Computed values

KCrP<sub>2</sub>S<sub>7</sub> (C2) by DFT-PBEsol → largest local magnetic moment (spin contribution) 2.783 Bohr magnetons
germanium carbide (GeC), neutral Ge vacancy defect in a sheet, 32-atom cell by DFT-PBEsol (remark: doubtful) → largest local magnetic moment (spin contribution) 0.316 Bohr magnetons
In<sub>2</sub>AlGaS<sub>6</sub> (R3), Cd-for-In substitution (site 1 of 2), 1 in 6 by SCAN → largest local magnetic moment (spin contribution) 0.093 Bohr magnetons
CrPCl (P3m1), two-dimensional crystal, 2 layers by DFT (LDA) → largest local magnetic moment (spin contribution) 2.290 Bohr magnetons
chromium oxide bromide (CrOBr), two-dimensional crystal by DFT-r2SCAN → largest local magnetic moment (spin contribution) 2.453 Bohr magnetons
Sr<sub>2</sub>Co<sub>2</sub>O<sub>5</sub> (P4/mmm) by SCAN → largest local magnetic moment (spin contribution) 2.466 Bohr magnetons [observed: SrCoO2.5 (Ima2): ordered moment 3.12 μB (for Co, give or take 0.13, the larger of two, on the octahedral site, at 10 K, by neutron diffraction, on a powder)]
chromium trichloride (CrCl<sub>3</sub>), two-dimensional crystal by DFT-r2SCAN → largest local magnetic moment (spin contribution) 2.761 Bohr magnetons
MoSTe (P-3m1), neutral Mo antisite on the Te site, under +3% of biaxial strain in the (0001) plane (on the ordered crystal's own axes), 24-atom cell by AM05 → largest local magnetic moment (spin contribution) 1.400 Bohr magnetons